Computed values

DD-RSH-CAM gives 2H-CuAlO2 (space group P63/mmc) a calculated widest gap near the Fermi level of 4.355 eV and a calculated gap between filled and empty levels of 4.355 eV.
In experiments on undoped ZrTiO4 (alloy, Pbcn), the band gap is 3.65 eV (diffuse reflectance at room temperature). DFT (r2SCAN) gives the V_{O}× defect (next to 2 Ti and 1 Zr) in ZrTiO₄ (zirconium titanate) (space group I4₁md) (36-atom cell) a calculated widest gap near the Fermi level of 2.860 eV and a calculated gap between filled and empty levels of 0.000 eV.